Calculated properties

Compound & Symmetry & Theory & Volume [Å³ per atom] & experiment \\
\hline
orthorhombic Al2PdY & Cmcm, #63 & r²SCAN & 19.0 & - \\
orthorhombic Zn2BaSb2 & Pnma, #62 & PBE & 28.5 & - \\
Au2P3 & C2/m & r2SCAN+rVV10 & 18.9 & volume = 18.77 Å³/atom (diffraction) \\
α-NbBiO4 & - & r²SCAN & 14.0 & volume = 13.83 Å³/atom (diffraction) \\
Cs2O2 & Cmce & r²SCAN & 26.2 & Cs2O2 (Immm): volume = 26.11 Å³/atom (diffraction) \\
orthorhombic Y2NHCl2 & Ibam, #72 & PBE & 17.4 & - \\
rhombohedral MoMn3O6 & R3, #146 & r²SCAN & 11.1 & - \\
orthorhombic Ba3SbI3 & Pmma, #51 & r2SCAN+rVV10 & 48.7 & - \\
monoclinic BeK4P2 & C2/m, #12 & r2SCAN+rVV10 & 28.7 & BeK4P2 (R-3m): volume = 32.36 Å³/atom (diffraction) \\
PbS & Pm-3m & r²SCAN & 24.1 & PbS (Fm-3m): volume = 26.06 Å³/atom (250 K, diffraction) \\
trigonal Bi5Pr4Li2Cs4 & P-3m1, #164 & r²SCAN & 47.0 & - \\
cubic Mg24Lu5 & I-43m, #217 & r²SCAN & 23.7 & - \\
monoclinic Co2Ca3O6 & Cc, #9 & r2SCAN+U & 12.6 & - \\
monoclinic LuLaO3 & C2/m, #12 & HSE06 & 14.7 & - \\
Li11Mn2Cl15 & Immm & r2SCAN+U+rVV10 & 18.1 & - \\
orthorhombic Cu2Te3 & Immm, #71 & r²SCAN & 26.7 & - \\
cubic Mo2MnO4 & Fd-3m, #227 & r2SCAN+U+rVV10 & 12.4 & - \\
cubic SnSr3N & Pm-3m, #221 & PBE & 29.1 & - \\
cubic Sn4Cu3CaO12 & Im-3, #204 & r²SCAN & 11.2 & - \\
monoclinic H3BOF4 & Cc, #9 & PBE & 12.9 & H3BOF4 (P-1): volume = 9.84 Å³/atom (diffraction) \\
AcCu3Mn4O12 & Im-3 & r²SCAN & 9.9 & - \\
orthorhombic SnInBr3 & Cmcm, #63 & r2SCAN+rVV10 & 32.7 & - \\
tetragonal Au2SrO4 & I41/a, #88 & r2SCAN+rVV10 & 13.8 & volume = 13.88 Å³/atom (diffraction) \\
Ti4As3 & I-43d & PBE & 16.2 & - \\